DFT results

alpha-Cd3P2 (P42/nmc)
functional: PBE+D3
volume: 23.4 Å³/atom
observed: Cd3P2 (Pn-3m): volume = 22.25 Å³/atom (diffraction)

rock-salt AgBr
functional: r2SCAN+D4
volume: 23.8 Å³/atom
observed: volume = 24.04 Å³/atom (diffraction)

rhombohedral BiI3 (R-3)
functional: PBE+D3
volume: 42.2 Å³/atom
observed: volume = 42.23 Å³/atom (diffraction)

alpha-MnAs (P63/mmc)
functional: BEEF-vdW
volume: 17.1 Å³/atom
observed: MnAs (Pnma): volume = 16.73 Å³/atom (diffraction)

sphalerite (ZnS)
functional: SCAN
volume: 19.4 Å³/atom
observed: volume = 19.78 Å³/atom (diffraction)

BaFe12O19 (P6_3/mmc)
functional: r2SCANh
volume: 10.8 Å³/atom
observed: volume = 10.75 Å³/atom (diffraction)

Cs2Ag2TiS4 (P42/mcm)
functional: vdW-DF-cx
volume: 26.7 Å³/atom
observed: volume = 27.35 Å³/atom (153 K, diffraction)

marcasite-type RuSb2 (Pnnm)
functional: r2SCAN
volume: 21.5 Å³/atom
observed: volume = 21.05 Å³/atom (diffraction)